Calculated properties

[DFT (PBEsol)] L12 Pd3Fe in Pm-3m, No. 221: V/N = 14.1 A^3/atom
[MACE-MPA-0+D3(BJ) (machine-learned potential)] SnO2 in P3121: V/N = 15.8 A^3/atom; vs experimental value: SnO2 (P42/mnm): volume 11.92 Å³/atom (diffraction)
[SevenNet-0 (machine-learned potential)] BaSrZrTiO6 in I-4: V/N = 13.8 A^3/atom
[DFT (PBE)] Pt3ZnNi2 in C2/m: V/N = 13.8 A^3/atom